DFT results

## InGa5Se6 in Cm, sheet, 2-layer slab
PBE+D3(BJ) results
remark: doubtful
CBM depth below vacuum: 4.10 eV

## MnFeNi in P3m1, (11-20) surface, 6.1 Å film
GGA-PBEsol results
remark: doubtful
WF: 4.55 eV

## Al5PAs4 in Imm2
PET-OMat-S (machine-learned potential) results
average volume per atom: 23.0 Å³ per atom

## monoclinic wolframite ScNbO4(001), 7.6 Å slab
HSE results
calculated band gap: 4.27 eV
experiment: bulk ScNbO4 (monoclinic wolframite-type, P2/c): band gap = 4.8 eV (powder, UV-vis diffuse reflectance)

## TiMoC2 in R-3m, neutral Ti-on-Mo antisite, 28-atom supercell, elemental reference states
GGA-PBE results
formation enthalpy: -1.82 eV

## geikielite (MgTiO3), (0001)-oriented surface, 4.6 Å slab
GGA-PBE results
VBM depth below vacuum: 4.95 eV

## TaWSi4 in C2/m, neutral Ta-site vacancy, 36-atom supercell, elemental reference states
r²SCAN results
remark: doubtful: it includes the strain energy of another functional's geometry
formation enthalpy: 4.53 eV

## L10 AuCu in P4/mmm, (110) surface, 8.0 Å film
GGA-PBE results
remark: doubtful: it includes the strain energy of another functional's geometry
E_surf: 1.12 J/m^2

## Li2ClBr in P4/mmm, (110) surface, 21.4 Å film
GGA-PBEsol results
CBM depth below vacuum: 1.41 eV

## TiCu in P-6m2
GGA-PBE results
unit-cell parameter a: 2.713 Å
unit cell dimension c: 4.565 Å

## D022 TiAl3(100), 7.6 Å slab
GGA-PBE results
remark: doubtful: it includes the strain energy of another functional's geometry
E_surf: 1.80 J/m^2

## Mg2SnSiN4 in Pc
HSE06@PBE results
calculated band gap: 3.53 eV

## InBP2(11-20) in R3m, 7.4 Å slab
GGA-PBE results
E_surf: 0.10 J/m^2

## L12 HfRh3(111), 6.8 Å slab
GGA-PBE results
WF: 4.65 eV

## ZrSnGeSiO8 in Pm, N substituting for O (next to 2 Ge and 1 Sn), 6.25% N
GGA-PBEsol results
remark: doubtful
calculated maximum gap around the Fermi energy: 0.720 eV

## Ge2SSe, neutral Se vacancy in a sheet, 32-atom cell, from the pure elements
r²SCAN results
remark: doubtful: it includes the strain energy of another functional's geometry
formation enthalpy: 1.93 eV

## FeAsS in P21/c, (010) surface, 11.2 Å film
GGA-PBEsol results
remark: doubtful
VBM depth below vacuum: 4.85 eV

## CuAl2-type Zr2Ni, neutral C at an interstitial site, 24-atom supercell, Ni-rich conditions
PW91 results
remark: doubtful: it includes the strain energy of another functional's geometry
formation enthalpy: 0.08 eV

## InAl2P3 in P3m1, neutral In-on-P antisite (next to 3 Al and 1 In), 24-atom supercell, elemental reference states
PBEsol+D3(BJ) results
remark: doubtful: it includes the strain energy of another functional's geometry
formation enthalpy: 2.97 eV

## CdSnS2(110) in P4/mmm, 8.4 Å slab
GGA-PBEsol results
near-Fermi-level density of states (DOS, window half-width ≈ 0.2 eV): 0.106 states/eV per atom

## Si5C3Ge2 in C2
GGA-PBEsol results
lowest zone-centre optic mode frequency (negative when imaginary): 164.6 cm⁻¹

## ScHf3(0001) in P63/mmc, 10.1 Å slab
rVV10 results
remark: doubtful: it includes the strain energy of another functional's geometry
E_surf: 1.81 J/m^2

## NaNCO in R3m, Hg substituting for Na, 1 in 8
r²SCAN results
total magnetization of the cell: 1 Bohr magnetons
maximum local spin moment: 0.418 Bohr magnetons

## CuAl5 in Cmmm, Co dopant on a Cu site, 1/6 substitution
GGA-PBEsol results
unit-cell parameter a: 3.878 Å
unit cell dimension b: 11.65 Å
unit cell dimension c: 4.008 Å
average distance from the dopant site to its 12 nearest neighbors: 2.700 Å
relative change in volume per atom: -0.894 %